| crystal | space group | system | functional | remark | result | expt. |
|---|---|---|---|---|---|---|
| trigonal Ce$_{2}$Pt$_{6}$Al | P-3m1 | - | r2SCAN | - | max. atomic moment 0.70 μ_B; μ$_{0M}$ 0.00 T; absolute value of the spin polarization at E$_{F}$ 0.00 %; energy advantage of parallel spin alignment over the best alternative arrangement -10 meV per magnetic atom | - |
| monoclinic Ba$_{3}$Cu$_{4}$As$_{4}$ | C2/m | - | r2SCAN | - | V/N 23.7 Å3/atom | - |
| Ho3Cu4Ge4 | Immm | - | r2SCAN | - | V/N 17.2 Å3/atom | volume = 17.33 Å³/atom (diffraction) |
| rhombohedral TlBiSe$_{2}$ | R-3m | - | r2SCAN+rVV10 | - | κ$_{lat}$ along the a axis at 300 K from the phonon Boltzmann equation in r2SCAN 1.18 W m⁻¹ K⁻¹; b-axis κ$_{l}$ at T = 300 K obtained by solving the BTE with the r²SCAN functional 1.18 W m⁻¹ K⁻¹; lattice thermal conductivity κ$_{L}$ in the c direction at 300 K from the phonon BTE with the r2SCAN functional 0.93 W m⁻¹ K⁻¹; thermal-conductivity-weighted median phonon mean free path at 300 K from r2SCAN BTE calculations 9.9 nm; directionally averaged lattice thermal conductivity κ$_{l}$ at 300 K for a monoisotopic composition (Peierls–Boltzmann equation, r2SCAN) 1.10 W m⁻¹ K⁻¹; four-phonon contribution to the total scattering rate of heat-carrying phonons at 300 K (BTE, r2SCAN) 14.4 % | thermal conductivity = 1.1 W/(m K) (300 K, less the electrons' part) |
| tetragonal BaOsSi | P4/nmm | - | vdW-DF3-opt2 | - | volumetric mass density 7.80 g cm⁻³; formation energy with respect to competing phases 13 meV atom⁻¹; DOS at the Fermi level 0.58 per eV per atom | - |
| monoclinic Fe$_{4}$OF$_{6}$ | C2/c | - | r2SCAN+U | - | computed E$_{g}$^dir 2.40 eV | - |
| hexagonal Ag$_{3}$Nb$_{7}$O$_{19}$ | P6$_{3}$/m | - | r2SCAN+rVV10 | - | net magnetic moment μ 0.00 μ_B/atom | - |
| monoclinic Y$_{3}$Te$_{2}$Se$_{2}$ | C2/m | - | Ziman's formula (on r2SCAN's electron-phonon coupling, with PBEsol's spin-orbit correction) | - | r2SCAN phonon-limited temperature coefficient of resistivity α at 300 K with any correction for spin-orbit coupling 0.353 % per K | - |
| Li$_{3}$OBr antiperovskite | - | - | r2SCAN | - | computed E$_{g}$^dir 5.17 eV | - |
| triclinic InSe$_{3}$ | P1 | - | HSE06+D3 | - | computed energy band gap 1.45 eV | - |
| langasite-type La$_{3}$Ga$_{5}$ZrO$_{14}$ | - | - | r2SCAN | - | high-frequency dielectric constant 3.86; lowest Γ-point optical vibrational wavenumber 29 cm^-1; highest optical phonon frequency for q → 0 including the nonanalytic term 752 cm^-1; average polar-mode frequency ⟨ω⟩ 39 cm^-1 | - |
| orthorhombic ordered Mg$_{0.25}$Zn$_{0.75}$O(120) | Pmn2$_{1}$ | - | r2SCAN+rVV10 | - | surface energy γ 1.43 J m-2 | - |
| monoclinic Rb$_{2}$TeS$_{4}$ | C2/m | - | HSE06 | - | V/N 30.6 Å3/atom | - |
| orthorhombic Y$_{3}$InTe$_{2}$ | Immm | - | r2SCAN+rVV10 | - | modulus of rigidity 34 GPa; tensile modulus 86 GPa | - |
| BaLaCuTe3 | Pnma | - | HSE06 | - | computed energy band gap 1.41 eV | - |
| Ga2GeSe | I-42d | (101) surface | r2SCAN | may be polar | surface energy γ 0.77 J m-2 | - |
| tetragonal Zr$_{2}$Ga(111) | I4/mcm | - | r2SCAN | - | WF 3.80 eV | - |
| rhombohedral Cr$_{2}$Ta$_{2}$O$_{11}$ | R-3m | - | r2SCAN+U | - | volumetric mass density 4.82 g cm⁻³; formation energy with respect to competing phases -8 meV atom⁻¹ | - |
| Na3GeTaSi3O12 | Cc | - | Boltzmann equation in r2SCAN | - | relative coherence contribution to the lattice thermal conductivity at 300 K (BTE, r2SCAN) 57.00 %; lattice thermal conductivity anisotropy ratio κ$_{max}$/κ$_{min}$ at 300 K (BTE, r2SCAN) 1.25; 300 K lattice thermal conductivity (LTC) in the lowest-κ direction from r2SCAN Boltzmann transport calculations 1.13 W m⁻¹ K⁻¹; mean phonon Γ/ω at 300 K (r2SCAN BTE) 4.90 %; orientationally averaged κ$_{lat}$ at 300 K from r2SCAN 1.26 W m⁻¹ K⁻¹ | - |
| hexagonal Hf$_{3}$N(20-21) | P6$_{3}$22 | - | r2SCAN | - | WF 3.17 eV | - |
| Cd4ZnTe5 | R3m | - | Boltzmann equation in the hybrid HSE06 | - | off-diagonal share of the lattice thermal conductivity at 300 K in an HSE06 BTE calculation 2.22 %; lattice thermal conductivity anisotropy ratio κ$_{max}$/κ$_{min}$ at 300 K (BTE, HSE06) 1.04; lowest directional lattice thermal conductivity at 300 K from the Boltzmann transport equation with HSE06 4.45 W m⁻¹ K⁻¹; mean frequency-normalised phonon linewidth at 300 K from HSE06 Boltzmann transport 2.09 %; Tr(κ$_{ph}$)/3 at 300 K at the HSE06 level 4.6 W m⁻¹ K⁻¹ | - |
| β-Ca$_{2}$SiO$_{4}$ | P2$_{1}$/c | temperature: 300 | HSE06 | - | κ$_{L}$ along the highest-κ$_{L}$ direction (BTE, HSE06, 300 K) 2.84 W m⁻¹ K⁻¹; Tr(κ$_{L}$)/3 of the isotope-pure crystal at 300 K from the phonon Boltzmann equation with HSE06 2.46 W m⁻¹ K⁻¹; 4ph share of the total scattering rate of heat-carrying phonons at 300 K (HSE06 phonon BTE) 13.8 %; cutoff MFP giving half of the total lattice thermal conductivity at 300 K by the BTE with the HSE06 hybrid functional 10.2 nm; BTE-calculated a-axis lattice thermal conductivity κ$_{L}$ at T = 300 K at the HSE06 level 2.18 W m⁻¹ K⁻¹; bb component of the lattice thermal conductivity tensor at 300 K (BTE with HSE06 force constants) 2.84 W m⁻¹ K⁻¹ | - |
| hexagonal Co$_{13}$Pt$_{3}$ | P-6m2 | - | r2SCAN+rVV10 | - | V/N 11.6 Å3/atom | - |
| orthorhombic CuMgInTe$_{3}$ | C222$_{1}$ | - | r2SCAN | - | volumetric mass density 5.15 g cm⁻³; formation energy with respect to competing phases 16 meV atom⁻¹; energy of cohesion 3.05 eV atom⁻¹ | - |